Measurements on unstrained HfB2 (P6/mmm) find a volume of 9.90 Å³/atom (diffraction). PET-OMAD-S (machine-learned potential) predicts that AlB2-type HfB<sub>2</sub> [P6/mmm, no. 191] (uniaxial strain ε = +1.5% along [11-20]) has an atomic volume of 9.9 A^3/atom. HSE12s predicts that Zr6NiGa2 [P-62m] (at 6 GPa) has an atomic volume of 19.1 A^3/atom. PET-MAD-S 1.6 (machine-learned potential) predicts that Ge<sub>5</sub>SnN<sub>8</sub> [R-3m, no. 166] has an atomic volume of 10.5 A^3/atom. PBEsol gives Cd2ZnSeTeS [Cc] an atomic volume of 26.6 A^3/atom. MACE-MPA-0+D3(BJ) (machine-learned potential) predicts that AgCoS<sub>2</sub> [R-3m, no. 166] has an atomic volume of 16.2 A^3/atom. LDA gives In<sub>5</sub>PSb<sub>4</sub> [R3m, no. 160] an atomic volume of 31.9 A^3/atom. GFN1-xTB (tight binding) predicts that WSSe [R3m, no. 160] ((0001) plane strained biaxially by +0.5%) (remark: doubtful: it relaxed to a cell whose proportions differ from the given one's by over 8%) has an atomic volume of 17.7 A^3/atom. r2SCAN+SOC gives CdGeBi2 [I-42d] an atomic volume of 35.3 A^3/atom. r2SCAN gives Mg<sub>2</sub>Hg<sub>3</sub>S<sub>4</sub>Se [R3m, no. 160] an atomic volume of 25.3 A^3/atom. PET-OMat-S+D3(BJ) (machine-learned potential) predicts that Tl<sub>2</sub>Ga<sub>2</sub>Se<sub>3</sub>Te [R3m, no. 160] ((0001) plane strained biaxially by +0.8%) has an atomic volume of 29.2 A^3/atom. When CsPbBr3 (Pnma) is measured, the volume is 39.66 Å³/atom (293 K, diffraction). PBEsol predicts that CsPbBr<sub>3</sub> [I4/mcm, no. 140] has an atomic volume of 39.2 A^3/atom. r2SCAN predicts that LuInSe2 [R3m] has an atomic volume of 27.6 A^3/atom. HSE06 gives Sn3GeC2Pb2 [R3m] an atomic volume of 23.8 A^3/atom. r2SCAN predicts that Hg<sub>2</sub>Zn<sub>3</sub>S<sub>2</sub>Te<sub>3</sub> [R3m, no. 160] has an atomic volume of 27.5 A^3/atom. r2SCAN+SOC gives MgCd<sub>2</sub>Hg<sub>2</sub>Se<sub>5</sub> [I-4m2, no. 119] an atomic volume of 28.5 A^3/atom. r2SCAN-L predicts that stannite-type Zn<sub>2</sub>CuInS<sub>4</sub> has an atomic volume of 20.5 A^3/atom.